Computed values

At the PET-OMat-S (machine-learned potential) level, In$_{3}$NP$_{2}$ (P3m1, No. 156) shows a volume of 23 Å³/atom. In experiments on unstrained VRh3 (Pm-3m), the volume is 13.55 Å³/atom (diffraction). At the HSE06 hybrid DFT level, VRh$_{3}$ (Pm$\bar{3}$m, No. 221) (-1.2% uniaxial strain along [001]) shows a volume of 13 Å³/atom. At the r2SCAN+D3(BJ) level, Y2InSc3O6 (C2/m) shows a volume of 16 Å³/atom. At the SCAN level, ZrTiNbN3 (P312) shows a volume of 11 Å³/atom. According to PBEsol+D3(BJ), MgSe (R3m, No. 160) has a volume of 26 Å³/atom. According to PET-OMat-S+D3(BJ) (machine-learned potential), In$_{2}$Al$_{4}$AsP$_{3}$Sb$_{2}$ (C2, No. 5) has a volume of 25 Å³/atom. At the HSE06 hybrid DFT level, Ca$_{8}$CdPd$_{3}$ (P422, No. 89) shows a volume of 30 Å³/atom. According to PET-MAD-S 1.6+D3(BJ) (machine-learned potential), YGaTe3 (Cmc21) has a volume of 34 Å³/atom. According to WC, SrLaAgIn (F$\bar{4}$3m, No. 216) has a volume of 29 Å³/atom. According to rev-vdW-DF2, ZrTiSe2Te2 (P2/m) has a volume of 27 Å³/atom. According to r2SCAN meta-GGA, PtAl$_{3}$ (P2$_{1}$/m, No. 11) has a volume of 15 Å³/atom. At the GGA-PBEsol level, Al₃GaInN₅ (R3m) (under biaxial strain of +3% in the (0001) plane) shows a volume of 12 Å³/atom. At the GGA-PBEsol level, B$_{5}$N$_{3}$PAs (Imm2, No. 44) (at 8 GPa) shows a volume of 8 Å³/atom. At the GGA-PBEsol level, Ru$_{4}$TiO$_{8}$ (C2/m, No. 12) shows a volume of 11 Å³/atom. At the HSE06 hybrid DFT level, Cs2Ni4Se3S (Amm2) (remark: doubtful: it relaxed to a cell whose proportions differ from the given one's by over 8%) shows a volume of 23 Å³/atom. At the GGA-PBEsol level, Ca$_{2}$ZnH$_{3}$O$_{3}$F$_{3}$ (Cm, No. 8) shows a volume of 12 Å³/atom.